First-principles data

## Al3SbAs2 in P-3m1, P3m1 order with 33% unlike pairs
TM results
volume: 19 Å³ per atom

## Hf11Ru in No. 71, ε_biax = -2.4% in the (010) plane
DFT (r2SCAN) results
volume: 21 Å³ per atom

## ReB3 in R-3m, +1.5% biaxial strain in the (0001) plane
DFT (r2SCAN) results
volume: 9 Å³ per atom

## Au5In2Sn2 in No. 164, under 1 GPa
DFT (PBEsol) results
lattice constant a: 4.315 Å
density: 12.74 g/cm³
mean distance to the nearest neighbour: 2.800 Å
shortest distance from Au to its first shell of neighbours: 2.745 Å
change in volume: -1.561 %

## ZnInGeAs3 in No. 8, ε_biax = +3% in the (001) plane
optB88-vdW results
density of states within about 0.2 eV of the Fermi level: 0.049 states/eV per atom

## Pb3Sn3Se5Te in No. 12
DFT (r2SCAN) results
lattice constant a: 13.77 Å
lattice constant b: 6.183 Å
lattice constant c: 8.709 Å
density: 7.080 g/cm³
mean distance to the nearest neighbour: 3.045 Å
β of the conventional cell: 108.3 °

## CoSb3Se3S5 in No. 8
hybrid DFT (HSE06) results
theoretical band gap: 0.0 eV

## Pt7Al in Fm-3m, +3% uniaxial strain along [111]
r2SCAN+SOC results
volume: 15 Å³ per atom

## MoFeIr2 in No. 123
optB86b-vdW results
theoretical band gap: 0.0 eV

## LaIrGe2 in No. 63
PET-OMat-S (machine-learned potential) results
volume: 21 Å³ per atom

## ordered Nb0.75Ta0.25Mo in No. 123
DFT (r2SCAN) results
lattice constant a: 3.215 Å
lattice constant c: 12.91 Å
density: 10.50 g/cm³
mean distance to the nearest neighbour: 2.787 Å

## YRhH6 in R-3m, -1% uniaxial strain along [0001]
DFT (r2SCAN) results
energy relative to the unstrained cell: 0.365 meV/atom
uniaxial stress, positive in tension: -1.167 GPa

## SrSc2ZrO6 in P4/mmm
SevenNet-0 (machine-learned potential) results
volume: 13 Å³ per atom

## tungsten trioxide (WO3) in No. 60, +1.2% axial strain in the [001] direction
DFT (PBEsol) results
theoretical smallest direct gap: 1.424 eV
experiment: unstrained WO3 (P21/c): smallest direct gap 3.5 eV (direct optical gap, photoelectrochemical)

## Ti9Al3C2N in No. 164, ε_biax = -3.6% in the (10-10) plane
MACE-MPA-0 (machine-learned potential) results
volume: 14 Å³ per atom

## K2MgZrSe3S in No. 12, C2/m-ordered, unlike-pair fraction 50%
SCAN+rVV10 results
remark: doubtful: it includes the strain energy of another functional's geometry
energy relative to the Pm order: 12.40 meV/atom

## C22H24S2 in No. 2, under 3 GPa
optB88-vdW results
electron effective mass: 4.07 electron masses

## B2 cobalt monosilicide, ferromagnetic configuration
DFT (PBEsol) results
formation energy: -0.5 eV per atom
experiment: CoSi (FeSi type, P213): formation enthalpy -24 kcal/mol

## Ta7In in Cmmm, at 9 GPa
BLYP results
density of states within about 0.2 eV of the Fermi level: 0.756 states/eV per atom

## SrNi2SiGe in No. 107
DFT (r2SCAN) results
density of states within about 0.2 eV of the Fermi level: 0.563 states/eV per atom

## Ca2Ir4ZnPb3 in No. 115
PET-OMAD-S (machine-learned potential) results
volume: 21 Å³ per atom

## AlB4N5 in No. 119, ε_biax = -1% in the (100) plane
hybrid DFT (HSE06) results
lattice constant c: 18.91 Å
density: 3.573 g/cm³
mean distance to the nearest neighbour: 1.595 Å
shortest distance from N to its first shell of neighbours: 1.568 Å
longest distance from N to its first shell of neighbours: 1.589 Å
strain normal to the (100) plane: 0.281 %

## LaCu2AsP in No. 42
DFT-LDA results
remark: doubtful: it includes the strain energy of another functional's geometry
energy relative to the Cmcm order: -0.300 meV/atom

## CaLa2GeO6 in No. 148
N12 results
formation energy: -2.9 eV per atom

## Pt2NiCu3 in No. 12
DFT (PBEsol) results
bulk modulus: 220 GPa

## C11H12FAtN4O3 in No. 1
TASK results
electron effective mass: 2.56 electron masses

## CoCuAl2 in No. 44
MACE-MPA-0 (machine-learned potential) results
remark: without LO-TO splitting
highest zone-center phonon: 348 cm⁻¹

## Zn2Hg2SSe2Te in No. 38
DFT (PBEsol) results
reflectance at 589 nm: 33.99 %
refractive index at 589 nm: 3.482
extinction coefficient at 589 nm: 1.007
refractive index at 193 nm: 2.027
extinction coefficient at 193 nm: 2.140

## paratellurite (tellurium dioxide), (001) biaxial strain, ε∥ = +3%, ε⊥ = 0
DFT (PBEsol) results
theoretical band gap: 2.7 eV
experiment: unstrained TeO2 (P43212): band gap 3.69 eV (powder, 295 K, diffuse reflectance)

## Ti3NbSe8 in No. 164
BEEF-vdW results
density of states within about 0.4 eV of the Fermi level: 0.437 states/eV per atom

## Ir21B6Sn2 in No. 225
SCAN+rVV10 results
density of states within about 0.4 eV of the Fermi level: 0.596 states/eV per atom

## Sb4S2TeSeCl4 in No. 8
PET-OMat-S+D3(BJ) (machine-learned potential) results
remark: doubtful: it relaxed to a cell whose proportions differ from the given one's by over 8%
bulk modulus: 22 GPa